Simulation summary

According to PBEsol, rhombohedral ordered In$_{0.5}$Ga$_{0.5}$Te (R$\bar{3}$m) has a density of states within about 0.4 eV of the Fermi energy of 0.423 states/eV per atom. At the PBE level, Cs substituting for K in KNaTiF6 (F-43m) (1 in 4) shows a theoretical largest eigenvalue gap in the neighborhood of the Fermi level of 4.809 eV and a theoretical electronic gap between occupied and empty levels of 4.809 eV. According to PBE, a cubic germanium monotelluride(100) slab (6.0 Å slab) has a VBM depth below vacuum of 3.9 eV. According to PBE, trigonal Al$_{2}$B$_{2}$P$_{3}$N (P3m1) (remark: doubtful: the cell and its end members may not have kept one structure) has a mixing enthalpy with respect to P3m1 AlBN$_{2}$ and P3m1 AlBP$_{2}$ of -18.04 meV per atom. Experiment gives undoped CsCl (Pm-3m) a band gap of 8.3 eV. According to AM05, substitutional Se on the Cl site in B2 caesium chloride (substituted fraction x = 1/16) has a theoretical largest eigenvalue gap in the neighborhood of the Fermi level of 4.054 eV and a theoretical electronic gap between occupied and empty levels of 0.000 eV. At the PBEsol level, NaLiSe (F-43m) shows a m$_{h}$* (harmonic average over directions) of 0.682 m_0. According to MEAM (force field), orthorhombic CoNiAl$_{2}$ (Pmma) has a mean atomic volume of 12 Å^3/atom. In experiments on Zr2Ga (I4/mcm), the volume is 20.39 Å³/atom (diffraction). At the r2SCAN level, tetragonal Zr$_{2}$Ga (I4/mcm) shows a mean atomic volume of 20 Å^3/atom. At the PBE+D3(BJ) level, a neutral W vacancy in WSe2 (P63/mmc) (under -3% of biaxial strain in the (0001) plane, 24-atom cell, Se-rich) shows an E$_{form}$ of 3.1 eV. At the r2SCAN level, trigonal CdZn$_{2}$S$_{2}$Se (P3m1) shows a heat of formation of -0.8 eV atom⁻¹. Experiment gives AgAlTe2 (I-42d) a volume of 29.31 Å³/atom (diffraction). At the PET-OMAD-S (machine-learned potential) level, AgAlTe2 (I-42d) shows a mean atomic volume of 30 Å^3/atom. In the lab, GeS (Pnma) shows an electron affinity of 4.11 eV (photoemission ionisation energy minus band gap). According to LDA, a freestanding sheet of orthorhombic germanium(II) sulfide (Pnma) (3-layer-thick film) has an E$_{vac}$ − E$_{CBM}$ of 4.0 eV. According to PBEsol, rhombohedral CrVO$_{3}$ (R3c) (remark: not the ground state) has a heat of formation of -2.1 eV atom⁻¹. At the SCAN level, a D022-TiGa$_{3}$(100) slab (7.6 Å slab) shows a workfunction of 4.5 eV. According to rev-vdW-DF2, a tetragonal YRu$_{2}$Si$_{2}$(100) slab (I4/mmm) (6.2 Å slab) (remark: doubtful: it includes the strain energy of another functional's geometry) has a γ$_{surf}$ of 2.4 J m-2. According to PBE, a monoclinic ordered Si$_{0.5}$Ge$_{0.5}$(001) slab (C2/c) (H-terminated 13.9 Å slab) (remark: doubtful: it includes the strain energy of another functional's geometry) has an E$_{surf}$ with the bulk solid and H$_{2}$ molecules as reference states of 0.540 J m-2.